First-principles data

We ran HSE06 on the (11-20) surface of Zr2Nb2CN3 (R3m) (4.8 Å film) and found that its E_vac − EF is 3.25 eV.
When the (110) surface plane of CoPtNi2Al2 (No. 99) (4.0 Å thick film) is calculated with PBEsol, the E_vac − EF is 4.86 eV.
We ran rVV10 on the (001) surface of YNiAu (P21/c) (13.7 Å film) and found that its E_vac − EF is 4.09 eV.
When the (010) surface plane of SrAuSbSe3 (No. 11) (4.0 Å thick film) is calculated with rMS-RPBEl, the E_vac − EF is 4.66 eV.
When the (100) surface of WMoCr (P4/nmm) (9.1 Å film) is calculated with HSE06, the E_vac − EF is 3.88 eV.
When an isolated sheet of Hf2ZrTaS8 (No. 12) (1 layer thick) is calculated with HSE06+D3(BJ), the E_vac − EF is 5.19 eV.
When a (110) film of Ti3TaNb (about 10 Å thick (on the ordered crystal's own axes)) is calculated with HSE06, the E_vac − EF is 3.54 eV.
When an isolated sheet of simple hexagonal graphite (carbon) (4-layer-thick film) is calculated with rev-vdW-DF2 (remark: doubtful), the E_vac − EF is 4.44 eV. Experimentally, C (single-layer graphene, P63/mmc) has a work function of 4.57 eV (monolayer).
We ran HSE06 on the (101) surface plane of SrNi2Ga2 (No. 139) (11.5 Å thick film) and found that its E_vac − EF is 4.09 eV.
We ran r2SCAN on the (0001) surface plane of BaAu3Bi3 (No. 176) (12.0 Å thick film) and found that its E_vac − EF is 3.69 eV.
We ran PBEsol on the (100) surface of YCoSn (Pnma) (10.8 Å film) and found that its E_vac − EF is 4.33 eV.
When the (001) surface plane of CoRuP2 (No. 11) (17.3 Å thick film) is calculated with r2SCAN, the E_vac − EF is 5.28 eV.
When the (100) surface plane of RhCo8 (No. 139) (11.2 Å thick film) is calculated with r2SCAN, the E_vac − EF is 4.46 eV.
We ran HSE06 on a (11-20) slab of PtFeO2 (thickness t ≈ 8 Å (ordered-cell indices), Co substitution at the outermost Fe sites) (remark: doubtful: the cells may be in different spin or electronic states, so their differences needn't come from the stated change) and found that its E_vac − EF is 4.67 eV.
We ran HISS on a (10-10) slab of Hf2Co3Ge (thickness t ≈ 9 Å (ordered-cell indices), Cu substitution at the outermost Co sites) and found that its E_vac − EF is 4.25 eV.
When the (010) surface plane of Ru2Co3Ni2 (No. 8) (3.6 Å thick film) is calculated with HSE06 (remark: doubtful), the E_vac − EF is 4.43 eV.
We ran HSE06 on the (11-20) surface plane of CoNiCu2 (No. 187) (6.2 Å thick film) and found that its E_vac − EF is 4.21 eV.
When the (010) surface plane of TaW2B4 (No. 71) (8.0 Å thick film) is calculated with PBEsol, the E_vac − EF is 4.95 eV.
We ran r2SCAN on the (11-20) surface plane of Zr2W2C3 (No. 166) (6.3 Å thick film) and found that its E_vac − EF is 3.37 eV.
When the (10-10) surface of CoAg2Cu3 (P-3m1) (9.2 Å film) is calculated with PBEsol+SOC, the E_vac − EF is 4.51 eV.
When the (100) surface plane of Mg7InSn2 (No. 139) (4.8 Å thick film) is calculated with r2SCAN, the E_vac − EF is 3.70 eV.
When the (111) surface plane of RhO2 (rhodium(IV) oxide) (No. 205) (8.3 Å thick film) is calculated with r2SCAN, the E_vac − EF is 6.65 eV.
We ran WC on the (001) surface plane of NbMoSi (No. 62) (16.1 Å thick film) and found that its E_vac − EF is 4.51 eV.
We ran N12 on the (100) surface plane of Ag2Zn8Ga (No. 12) (20.1 Å thick film) and found that its E_vac − EF is 3.88 eV.
When the (001) surface of Mn2VS4 (C2/m) (10.4 Å film) is calculated with r2SCAN (remark: doubtful), the E_vac − EF is 5.24 eV.
When the (100) surface of MgHf2Ni2 (P4/mbm) (14.4 Å film) is calculated with rMS-RPBEl, the E_vac − EF is 3.68 eV.
When the (100) surface plane of Zr5FePt2 (No. 55) (3.6 Å thick film) is calculated with LDA, the E_vac − EF is 2.62 eV.
We ran HISS on the (10-10) surface plane of Mg3Y3CuZn2 (No. 189) (6.4 Å thick film) and found that its E_vac − EF is 2.98 eV.
We ran HSE06 on a (100) slab of YMnPdSi2 (approximately 8 Å thick, with Cu on the outermost Mn sites) (remark: doubtful) and found that its E_vac − EF is 4.18 eV.
We ran HSE06 on the (100) surface plane of Sr2In3 (No. 43) (8.5 Å thick film) and found that its E_vac − EF is 2.87 eV.
When the (100) surface plane of Zr2PtSi2Ge (No. 31) (6.0 Å thick film) is calculated with r2SCAN+SOC, the E_vac − EF is 4.19 eV.
We ran HSE06 on the (110) surface plane of Ca2YAg (No. 99) (7.7 Å thick film) and found that its E_vac − EF is 2.90 eV.